SrZnGa [P6₃/mmc] by vdW-DF3-opt1 => volume 23.7 Å³ per atom
ZrNbAl4 [F-43m] by WC => volume 16.5 Å³ per atom
InGaN2 [P3m1] by HSE06 => volume 13.4 Å³ per atom
A15 V₃Ir [Pm-3n] by MS0 => volume 13.3 Å³ per atom; vs measured: volume 13.70 Å³/atom (diffraction)